DFT results

compound & symmetry & system & experiment & functional & remark & result \\
\hline
Zn2SiO4 & Cmmm & - & Zn2SiO4 (R-3): volume 12.42 Å³/atom (diffraction) & MACE-MPA-0 (machine-learned potential) & - & cell volume per atom 10 Å^3/atom \\
Ta2PtPd & Amm2 & - & - & PBEsol & without LO-TO splitting & highest Γ-point phonon frequency 217 cm-1 \\
trigonal Mg3As2 & - & - & Mg3As2 (cubic, Ia-3): band gap 2.6 eV & B3PW91 & - & calculated bandgap 1.9 eV \\
BaSWO6 & P3 & - & - & HSE06 & without LO-TO splitting & highest Γ-point phonon frequency 1040 cm-1 \\
ordered Cd0.2Zn0.8Se0.2Te0.8 & R3m & (10-10)-plane biaxial strain: +2.4%, cell clamped out of plane & - & PBEsol & without LO-TO splitting & highest Γ-point phonon frequency 205 cm-1 \\
ordered Rb0.5Na0.5H & Amm2 & - & - & PBEsol & - & calculated bandgap 2.1 eV \\
Rb2CuBr3Cl & Amm2 & - & - & HSE06 & not the ground state & formation energy from the elements -1.4 eV per atom \\
BaTa2P2 & I4/mmm & - & - & PET-OMat-S (machine-learned potential) & - & B0 79 GPa \\